Calculated properties

Cd2PCl in R3m, (11-20) surface, 6.5 Å film
functional: WC
electron affinity (EA): 4.01 eV

TiSiC₂ in R3m, (112̄0) face, 9.6 Å film
functional: HSE03
electron affinity (EA): 3.22 eV

vacancy-ordered double perovskite Rb₂PdCl₆, (111) face, 5.7 Å film
functional: vdW-DF
electron affinity (EA): 5.07 eV

SnGeSSe in Pm, sheet, 4 layers
functional: DFT-LDA
remark: doubtful
electron affinity (EA): 4.54 eV

InS in P6₃/mmc, atomically thin sheet, 3 layers
functional: DFT-LDA
electron affinity (EA): 5.13 eV

Sc₃GaN₄ in I4/mmm, (100) face, 9.0 Å film
functional: GGA-PBE
electron affinity (EA): 2.88 eV

InAlO3 in P63/mmc, (10-10) surface, 11.3 Å film
functional: GGA-PBEsol
electron affinity (EA): 4.32 eV

SnPt₂S₆ in P3̄1m, atomically thin sheet, 2 layers
functional: r2SCAN+D3(BJ)
electron affinity (EA): 4.65 eV

beta-Sn₃N₄, (0001) face, 6.9 Å film
functional: LAK
electron affinity (EA): 5.52 eV

CrPS4 in C2/m, sheet, 1 layer
functional: rev-vdW-DF2
electron affinity (EA): 5.18 eV

InI in Cmcm, atomically thin sheet, 1 layer
functional: GGA-PBEsol
electron affinity (EA): 2.74 eV

As₂Se₃ in P2₁/c, atomically thin sheet, 2 layers
functional: DFT-LDA
electron affinity (EA): 4.30 eV

SnGe in P3̄m1, (101̄0) face, 7.4 Å film, hydrogen-capped
functional: r2SCAN meta-GGA
electron affinity (EA): 4.21 eV

TiO₂ in Pnma, (010) face, 3.7 Å film
functional: GGA-PBEsol
electron affinity (EA): 4.34 eV
experiment: TiO2 (phase not stated): electron affinity 4 eV

AlSc₄N₅ in I4/m, (100) face, 10.4 Å film
functional: GGA-PBEsol
electron affinity (EA): 3.22 eV

Bi₂O₂Se in I4/mmm, (101) face, 7.4 Å film
functional: HSE06@PBE
electron affinity (EA): 2.75 eV

tetragonal GeS₂ in I4̄2d, (110) face, 5.9 Å film
functional: GGA-PBEsol
electron affinity (EA): 4.64 eV

4H-SiC in P6₃mc, (101̄0) face, 8.0 Å film, hydrogen-capped
functional: HSE06@PBE
electron affinity (EA): 1.87 eV

Zr₂SnPtS₈ in C2/m, atomically thin sheet, 1 layer
functional: PBE0@PBE
electron affinity (EA): 4.81 eV

InCl in Cmcm, (100) face, 4.3 Å film
functional: r2SCAN meta-GGA
electron affinity (EA): 2.87 eV

rock-salt SrTe in Fm-3m, (110) surface, 11.9 Å film
functional: SCAN
electron affinity (EA): 2.42 eV
experiment: SrTe (Fm-3m): electron affinity 2.4 eV (temperature dependence of conductivity and thermionic emission)

MgCd₄STe₄ in Cm, (010) face, 4.6 Å film
functional: r2SCAN meta-GGA
electron affinity (EA): 3.28 eV

Hg₄S₂SeTe in Cm, (010) face, 8.6 Å film
functional: DFT-LDA
electron affinity (EA): 4.46 eV

Ga₃Al₂As₂Sb₃ in R3m, (112̄0) face, 8.5 Å film
functional: DFT-LDA
electron affinity (EA): 4.11 eV